DFT results

Formula  Space group  Theory  Result  experiment
K  Im-3m  LDA  density of states N(E) averaged over approximately EF ± 0.2 eV 0.728 states/eV per atom; ⟨vF⟩ 8.272 10⁵ m/s; isotropic shear modulus μ (Hill approximation) 1.39 GPa; Hill Young's modulus EH 3.75 GPa; stiffness matrix element C11 4.72 GPa; stiffness matrix element C12 3.98 GPa  shear modulus = 0.9 GPa (Voigt-Reuss-Hill average of measured elastic constants), Young's modulus = 3.4 GPa, C11 = 3.69 GPa (single crystal, 298 K), C12 = 3.15 GPa (bcc, single crystal, 295 K)
AlBN2  R3m  HSE06@PBE  computed minimum direct band gap 5.445 eV  -